Calculated properties

We ran HSE06 on NbNS (space group Immm) and found that its theoretical band gap is 0.00 eV.
We ran rVV10 on Mg3NCl2I (space group Pm) and found that its theoretical band gap is 2.07 eV.
When Ag2CdSnSe4 (space group I-42m) is calculated with PBEsol+D3(BJ), the theoretical band gap is 0.00 eV.
When SrRhSn (space group P4/nmm) is calculated with LDA, the theoretical band gap is 0.00 eV.
We ran HSE06 on CsAcTeSe (space group R3m) (under uniaxial strain of -0.5% in the [11-20] direction) and found that its theoretical band gap is 2.73 eV.
When ordered AcLuTe2.5S0.5 (space group Cm) is calculated with HSE06, the theoretical band gap is 0.72 eV.
When Mo2VRh (space group P4/mmm) (in the Ta2VRh lattice) is calculated with r2SCAN, the theoretical band gap is 0.00 eV.
We ran rVV10 on Ta6Te3S (space group Amm2) (-1% uniaxial strain along [010]) and found that its theoretical band gap is 0.00 eV.
We ran HSE06 on ordered Sn0.875Si0.125 (space group R3m) (-0.75% (11-20) biaxial strain) and found that its theoretical band gap is 0.00 eV.
We ran r2SCAN on LiMg3Ge8 (space group R-3m) and found that its theoretical band gap is 0.00 eV.
When Ir2RhZn (space group I-4m2) is calculated with HSE06, the theoretical band gap is 0.00 eV.
Measurements on BaS3 (P-421m) find a band gap of 2.51 eV (nanostructure, diffuse reflectance). We ran r2SCAN on BaS3 (space group P-421m) (+1.5% biaxial strain in the (001) plane) and found that its theoretical band gap is 1.75 eV.
We ran HSE06 on NbVO5 (space group Ama2) and found that its theoretical band gap is 3.49 eV.
When ordered In0.4Ga0.6As0.6Sb0.4 (space group R3m) is calculated with r2SCAN+SOC, the theoretical band gap is 0.00 eV.
We ran B3LYP on GaAl2P3 (space group Imm2) (-2% uniaxial strain along [100]) and found that its theoretical band gap is 2.77 eV.
When MgSr2Al7 (space group P-4m2) is calculated with HSE06, the theoretical band gap is 0.00 eV.